Computed values

Within PET-OMAD-S (machine-learned potential), WN (space group P63mc) is found to have an average volume per atom of 10.0 Å³ per atom. As measured, WN (P-6m2) has a volume of 10.23 Å³/atom (diffraction).